Calculated properties

formula & symmetry & system & method & remark & mean atomic volume [Å3/atom] & expt. \\
\hline
AlSn2GeC3N & Pm & - & r²SCAN & - & 13.6 & - \\
HfNbMo$_{2}$ & P4/mmm, #123 & - & WC & - & 17.1 & - \\
BaAu$_{2}$P$_{2}$ & P2$_{1}$/m, #11 & - & HSE06 & - & 21.1 & - \\
TiPtAu & P4/nmm & - & r²SCAN & - & 16.2 & - \\
Pb$_{4}$SnTe$_{5}$ & R$\bar{3}$m, #166 & biaxially strained by -3% in the (0001) plane & PBEsol & - & 32.0 & - \\
wolframite NiWO$_{4}$ & - & biaxially strained by -3% in the (100) plane & r²SCAN & not the ground state & 10.3 & unstrained NiWO4 (P2/c): volume = 10.65 Å³/atom (diffraction) \\
Cs$_{3}$Au$_{2}$I & Immm, #71 & - & PBEsol & - & 48.9 & - \\
YZnPO & R$\bar{3}$m, #166 & - & r²SCAN & - & 16.4 & - \\